DFT results

MgReS₄ [No. 65] was studied in MGGAC, where its density of states within about 0.2 eV of the Fermi level equals 0.301 states/eV per atom, its spin polarisation near the Fermi level equals 33.41 % and its largest spin moment on one atom equals 0.958 μB.
RuNi₂Cu₃ [No. 6] (+2% biaxial strain in the (010) plane) was studied in r²SCAN, where its density of states within about 0.2 eV of the Fermi level equals 1.058 states/eV per atom, its energy relative to the unstrained cell equals 10.71 meV/atom and its mean in-plane stress, positive in tension equals 7.146 GPa.
Within HSE, Ba₂AgTl₄Al₃ [No. 115] is found to have a density of states within about 0.2 eV of the Fermi level of 0.360 states/eV per atom.
Within DFT-LDA, RhAuCu4 [Pmmm] is found to have a density of states within about 0.2 eV of the Fermi level of 0.705 states/eV per atom.
Within PBEsol+SOC, CeZnIn [No. 194] (+2.25% biaxial strain in the (11-20) plane) is found to have a density of states within about 0.2 eV of the Fermi level of 2.534 states/eV per atom, a largest spin moment on one atom of 0.656 μB and a largest orbital moment on one atom, in size of 0.467 μB.
SnReS₄ [No. 12] (at 2 GPa) was studied in HSE, where its density of states within about 0.2 eV of the Fermi level equals 0.282 states/eV per atom, its spin polarisation near the Fermi level equals -8.23 % and its largest spin moment on one atom equals 1.081 μB.
Co₂NiPd₃ [No. 156] was studied in GGA-PBEsol, where its density of states within about 0.2 eV of the Fermi level equals 1.186 states/eV per atom, its spin polarisation near the Fermi level equals -70.31 %, its largest spin moment on one atom equals 1.939 μB and its orbital moment of the most magnetic element equals 0.097 μB.
TiCo₇ [No. 187] (-0.75% biaxial strain in the (0001) plane) was studied in r²SCAN (remark: doubtful), where its density of states within about 0.2 eV of the Fermi level equals 0.911 states/eV per atom, its spin polarisation near the Fermi level equals -70.09 %, its largest spin moment on one atom equals 1.850 μB, its energy relative to the unstrained cell equals 1.770 meV/atom and its mean in-plane stress, positive in tension equals -3.150 GPa.
GeTe₃ [No. 123] was studied in revTPSS (remark: doubtful), where its density of states within about 0.2 eV of the Fermi level equals 0.393 states/eV per atom and its mean Fermi velocity equals 11.15 10⁵ m/s.
ordered ZnGa₀.₅Al₀.₅ [No. 51] was studied in GGA-PBEsol, where its density of states within about 0.2 eV of the Fermi level equals 0.297 states/eV per atom.
Within rev-vdW-DF2+SOC, Ru₂NiAl₃ [No. 123] is found to have a density of states within about 0.2 eV of the Fermi level of 0.584 states/eV per atom.
Hf₃N₂ [No. 167] was studied in r²SCAN, where its density of states within about 0.2 eV of the Fermi level equals 0.353 states/eV per atom.
SrLi₂Pt [No. 63] was studied in GGA-PBEsol, where its density of states within about 0.2 eV of the Fermi level equals 0.304 states/eV per atom, its shear modulus (Hill average) equals 16.39 GPa, its Young's modulus (Hill average) equals 42.35 GPa, its Poisson's ratio (Hill average) equals 0.292, its longitudinal speed of sound in a polycrystal equals 3.156 km/s and its transverse speed of sound in a polycrystal equals 1.711 km/s.
As measured, UGe2 (Cmmm) has an ordered moment of 1.42 μB (for U). UGe₂ [No. 65] was studied in GGA-PBEsol, where its density of states within about 0.2 eV of the Fermi level equals 1.677 states/eV per atom, its spin polarisation near the Fermi level equals 55.22 % and its largest spin moment on one atom equals 1.363 μB.
Within HSE, Os₅Ir [No. 38] is found to have a density of states within about 0.2 eV of the Fermi level of 0.468 states/eV per atom.
CoPtFe₆ [No. 187] was studied in GGA-PBEsol (remark: not the ground state), where its density of states within about 0.2 eV of the Fermi level equals 1.280 states/eV per atom, its spin polarisation near the Fermi level equals -65.59 % and its largest spin moment on one atom equals 2.644 μB.